Calculated properties

r2SCAN+D3(BJ) predicts that a 2D sheet of rhombohedral TaSnTiS6 (R3) (1-layer slab) has a mean nearest-neighbour distance of 2.426 Å, a z_max − z_min of the atomic positions of 2.823 Å and a lattice constant a of 6.194 Å.
HSE06 hybrid DFT predicts that the (101) tetragonal PdLi2H4 surface (I4/mmm) (3.7 Å slab) has a calculated direct band gap of 4.023 eV.
optB86b-vdW predicts that a 2D sheet of monoclinic ReMoS4 (Pm) (3-layer) has a density of electronic states g(E) within roughly 0.2 eV on either side of the Fermi level of 0.477 states/eV per atom.
DFT-LDA predicts that tetragonal RuCaO3 (I4/mcm) (remark: doubtful: it includes the strain energy of another functional's geometry) has a formation energy per atom of -2.34 eV/atom.
r2SCAN+rVV10 gives a (110) surface slab of PtCs2Br6 (ca. 8 Å thick, outermost bromine exchanged for fluorine) a VBM depth below vacuum of 6.07 eV.
r2SCAN+rVV10 predicts that a 2D sheet of rhombohedral GeTiO3 (R-3) (2-layer) (remark: doubtful: the cells may differ in a second way, such as a distortion that only some of them made, so their differences needn't come from the stated change) has a mean nearest-neighbour distance of 1.924 Å and an average interlayer distance d of 6.481 Å.
PET-OMat-S (machine-learned potential) gives the (100) tetragonal Ni2Pt surface (I4/mmm) (6.6 Å slab) (remark: doubtful: the cell's symmetry or starting geometry may have kept it from a lower structure) a surface energy per unit area of 2.21 J/m^2.
DFT (PBE) gives the (110) tetragonal ordered Sc0.5In0.5N surface (P4/mmm) (11.4 Å slab) (remark: doubtful: it includes the strain energy of another functional's geometry) a surface energy per unit area of 0.80 J/m^2.
DFT-LDA gives the (010) monoclinic GaB2N2As surface (Cm) (6.0 Å slab) (remark: doubtful: the cells may differ in a second way, such as a distortion that only some of them made, so their differences needn't come from the stated change) a conduction band minimum below the vacuum level of 4.00 eV.
vdW-DF-cx predicts that the (001) surface of In (I4/mmm) (11.2 Å film) (remark: doubtful: it includes the strain energy of another functional's geometry) has a surface energy per unit area of 0.59 J/m^2. In the lab, In (I4/mmm) shows a mean surface energy of 0.63 J/m² (generally measured just below the melting point).
DFT (PBE) predicts that the (0001) hexagonal diamond Si surface (P63/mmc) (9.5 Å slab, dangling bonds saturated with H) has a calculated energy gap of 0.90 eV. When bulk Si (4-layer polytype, P63/mmc) is measured, the band gap is 1.2 eV (optical transmission).
DFT (PBE) predicts that Ga_{Co} in orthorhombic Ni3CoO4 (Cmmm) (1 out of 4) has a spin polarization P close to the Fermi level of -59.15 % and a maximum atom-resolved spin moment of 2.501 μ_B.
DFT-LDA gives orthorhombic W5Ta3 (Pmmm) a cell volume per atom of 16.1 Å³/atom.
DFT-LDA predicts that the (111) cubic CeB6 surface (Pm-3m) (4.7 Å slab) has a net spin moment of 0.07 Bohr magnetons per atom.
HSE06 hybrid DFT gives Vac_{Sc}^0 (site 2 of 2) in trigonal InScYN3 (P3m1) (calculated in a cell of 36 atoms) a calculated largest gap near EF of 2.123 eV, a calculated energy separation between the highest filled and lowest empty states of 0.000 eV and a maximum atom-resolved spin moment of 0.372 μ_B.
DFT (PBE) predicts that Vac_{Ge}^0 in rhombohedral MgGeTi2O6 (R3) (calculated in a cell of 40 atoms) has an average outward displacement of the defect's nearest neighbors of 0.079 Å and a displacement d_max of the most displaced host atom of 0.375 Å.
MACE-MPA-0 (machine-learned potential) predicts that the (010) orthorhombic IrTiO4 surface (Cmmm) (9.8 Å slab) has a surface energy per unit area of 0.60 J/m^2.
DFT-LDA gives the (110) tetragonal MoGeSi surface (I4mm) (11.4 Å slab) a vacuum work function of 4.47 eV.
PW91 predicts that Sn_{In} in rhombohedral GaInS3 (R32) (1 out of 6) (remark: doubtful: it includes the strain energy of another functional's geometry) has a ΔE_sub of 0.76 eV.
PET-MAD-S 1.6 (machine-learned potential) predicts that the (11-20) surface of NbSiC2 (R3m) (9.6 Å film) has a surface energy per unit area of 2.03 J/m^2.
DFT (PBE) predicts that the (111) fcc Cu surface (16.5 Å slab) has a density of electronic states g(E) within roughly 0.2 eV on either side of the Fermi level of 0.310 states/eV per atom.
DFT-LDA gives a (110) surface slab of TiSi (ca. 7 Å thick, outermost silicon exchanged for germanium) a density of electronic states g(E) within roughly 0.2 eV on either side of the Fermi level of 0.879 states/eV per atom.
PET-OMAD-S (machine-learned potential) predicts that tetragonal Zr2HfN3 (I4/mmm) has a formation energy per atom of -1.97 eV/atom.
DFT (PBE) predicts that rock-salt InN (Fm-3m) (remark: doubtful: it includes the strain energy of another functional's geometry) has a formation energy per atom of 0.33 eV/atom. As measured, InN (P63mc) has a formation enthalpy of -4.2 kcal/mol, or -0.0911 eV/atom (298 K).